First-principles data

| Compound | Space group | Case | Method | Remark | Result | lab value |
|---|---|---|---|---|---|---|
| GeC | P3m1, no. 156 | -4.5% biaxial (0001) strain at constant perpendicular cell length | SevenNet-l3i5+D3(BJ) (machine-learned potential) | - | E_strain 81.92 meV atom⁻¹; avg. in-plane stress (+ = tension) -27.44 GPa | - |
| Al4PSb3 | Pmm2 | +2% biaxial strain in the (001) plane | DFT-PBEsol | - | longest Sb bond length in the first coordination shell 2.719 Å; perpendicular strain ε⊥ along the (001) normal -2.115 % | - |
| TiWAl₂ | I4/mmm, no. 139 | - | EAM (force field) | - | lowest q = 0 optical phonon frequency ν_opt (minus sign if imaginary) 118.2 cm-1 | - |
| Ba₂TiSnO₆ | P4/mmm, no. 123 | - | SevenNet-0 (machine-learned potential) | - | heat of formation -2.7 eV/atom | - |
| IrCoSi₂ | P2₁, no. 4 | +1.2% (001) biaxial strain | DFT-PBEsol | - | cell parameter a 4.623 Å; cell length b 4.654 Å; c-axis lattice parameter 4.521 Å; theoretical density 10.49 g/cc; mean nearest-neighbour (NN) spacing 2.363 Å; minimum first-shell distance around Co 2.322 Å | - |
| Cu₂MnGaTe₄ | I4̄, no. 82 | -0.8% (001) biaxial strain | PET-OMat-S (machine-learned potential) | - | E_strain 0.467 meV atom⁻¹; avg. in-plane stress (+ = tension) -0.331 GPa | - |
| CuAl₃ | Pm3̄m, no. 221 | - | PET-OMat-S (machine-learned potential) | - | Debye characteristic temperature from elastic data 353.5 K | - |
| Na₂Ag₈Te₃Se₃ | Pmm2, no. 25 | - | DFT-PBEsol | - | near-Fermi-level density of states (DOS, window half-width ≈ 0.4 eV) 0.324 states/eV per atom | - |
| W₂MoS₆ | - | sheet | HSE03 | - | ionisation energy 6.1 eV | - |
| Sc₅N₃P₂ | R3̄m, no. 166 | - | DFT (LDA) | - | computed bandgap energy 0.0 eV | - |
| CaBe2Ge2-type SrPt₂As₂ | - | - | DFT (LDA) | doubtful | near-Fermi-level density of states (DOS, window half-width ≈ 0.2 eV) 0.617 states/eV per atom | - |
| Pb₂TiSnO₆ | Fm3̄m, no. 225 | -2% strain applied along the [110] axis | MACE-MPA-0 (machine-learned potential) | - | E_strain 1.581 meV atom⁻¹; uniaxial stress (tension positive) -2.983 GPa | - |
| Mn₆PtNi | P4/mmm, no. 123 | - | DFT-PBEsol | - | cell volume per atom 11 Å^3/atom | - |
| NiMn | Amm2, no. 38 | pressurized to 10 GPa | r2SCAN+rVV10 | - | magnetic moment per atom 0.0 μB/atom | - |
| MgZnO2 | C2/m | -3.6% uniaxial strain along [100] | DFT (r2SCAN) | - | average electron effective mass 0.31 mₑ | - |
| Sc₃InAl₂N₆ | Cm, no. 8 | - | DFT-PBEsol | - | heat of formation -1.4 eV/atom | - |
| MgSnAs₂ | R3m, no. 160 | - | DFT-PBEsol | doubtful | near-Fermi-level density of states (DOS, window half-width ≈ 0.2 eV) 0.073 states/eV per atom | - |
| Al2NP | P3m1 | - | DFT-PBEsol | - | Hill shear modulus 56.00 GPa; Young's modulus (Voigt–Reuss–Hill average) 144.8 GPa; stiffness matrix element C11 186.7 GPa; stiffness matrix element C12 79.24 GPa; stiffness matrix element C13 68.48 GPa; stiffness matrix element C33 251.5 GPa | - |
| CoCu₂ | P3̄m1, no. 164 | - | LDA (VWN) | - | near-Fermi-level density of states (DOS, window half-width ≈ 0.2 eV) 0.856 states/eV per atom; average electron speed at the Fermi level 3.625 10⁵ m/s; spin polarization around the Fermi energy -57.71 %; maximum spin magnetic moment on a single atom 1.516 μ_B | - |
| YN | Fm-3m | on the lattice of LuN | DFT-PBEsol | without LO-TO splitting | highest-frequency Γ mode without LO–TO splitting 246 cm-1 | - |
| B₁₂PbSi | P4/mmm, no. 123 | - | DFT-PBE | - | heat of formation 0.3 eV/atom | - |
| Ga₃P₂As | Cm, no. 8 | - | DFT (LDA) | - | computed bandgap energy 1.0 eV | - |
| Pd | Fm3̄m, no. 225 | pressurized to 6 GPa | GFN1-xTB (tight binding) | - | cell volume per atom 15 Å^3/atom | Pd (Fm-3m) at ambient pressure: volume = 14.71 Å³/atom (diffraction) |
| CeO₂ | P4₂/mnm, no. 136 | - | PBE+D3(BJ) | - | E − E_fluorite 176.2 meV atom⁻¹ | - |